Within r2SCAN meta-GGA, SrPdSi in P213 is found to have a cell volume per atom of 23.1 Å^3/atom.
Ti₃Cu₁₆O in P-3 was studied in r2SCAN meta-GGA, where its cell volume per atom equals 11.9 Å^3/atom.
V3As2O9 in P4bm was studied in r²SCAN+U, where its cell volume per atom equals 12.7 Å^3/atom.
Within r2SCAN meta-GGA, GaTaO4 in I41md is found to have a cell volume per atom of 10.8 Å^3/atom.
Within HSE06 hybrid DFT, Zn₁₂TiS₁₃ in I-4 is found to have a cell volume per atom of 20.2 Å^3/atom.
Within HSE06 hybrid DFT, Rb₄(SO₄)Te in Pmc2₁ is found to have a cell volume per atom of 26.2 Å^3/atom.
LiNiVO₄ (lithium nickel vanadate) in P4₁22 was studied in r²SCAN+rVV10, where its cell volume per atom equals 9.6 Å^3/atom.
Within HSE06 hybrid DFT, In₈Ga₇Al₁₆RhO₄₈ in P2 is found to have a cell volume per atom of 11.6 Å^3/atom.
Within r2SCAN meta-GGA, Ba2HfO4 in I4/mmm is found to have a cell volume per atom of 16.7 Å^3/atom.
Li₂SbAs in I-4 was studied in r2SCAN meta-GGA, where its cell volume per atom equals 22.4 Å^3/atom.
Within r2SCAN meta-GGA, Mn₅Ga₃Ge₂ in Cmcm is found to have a cell volume per atom of 15.3 Å^3/atom.
Within r²SCAN+rVV10, NiIrGe₂ in P2₁/c is found to have a cell volume per atom of 14.4 Å^3/atom.
LiBaAgTe₂ in I-4m2 was studied in r²SCANh, where its cell volume per atom equals 29.2 Å^3/atom.
TiAu₂Al₅ in Pmma was studied in r2SCAN meta-GGA, where its cell volume per atom equals 16.1 Å^3/atom.
Within r2SCAN meta-GGA, Zr₆N in P-31m is found to have a cell volume per atom of 20.7 Å^3/atom.
Ba₂VF₆ in P2₁/c was studied in r²SCAN+U, where its cell volume per atom equals 17.1 Å^3/atom.
NaIr₄Si₄ in P4/mmm was studied in r2SCAN meta-GGA, where its cell volume per atom equals 14.8 Å^3/atom.
Within r2SCAN meta-GGA, Zr4Co7Si6 in Im-3m is found to have a cell volume per atom of 13.4 Å^3/atom.
Mo₂GaB₂ in I-4m2 was studied in r2SCAN meta-GGA, where its cell volume per atom equals 11.1 Å^3/atom.
Within r²SCAN+rVV10, Nd₄Bi₃Te in I4/mmm is found to have a cell volume per atom of 33.3 Å^3/atom.
Within r2SCAN meta-GGA, Zr₂NS in P6₃/mmc is found to have a cell volume per atom of 15.0 Å^3/atom.
CuNbO₃ in C2/c was studied in r2SCAN meta-GGA, where its cell volume per atom equals 14.4 Å^3/atom. Experimentally, CuNbO3 (C2/m) has a volume of 13.54 Å³/atom (diffraction).
Within r²SCAN+rVV10, TeO₃ (tellurium trioxide) in P2₁/m is found to have a cell volume per atom of 12.5 Å^3/atom. When TeO3 (R-3c) is measured, the volume is 11.35 Å³/atom (diffraction).
Na₁₅Sc₇Ir₈O₃₀ in C2/m was studied in HSE06 hybrid DFT, where its cell volume per atom equals 11.2 Å^3/atom.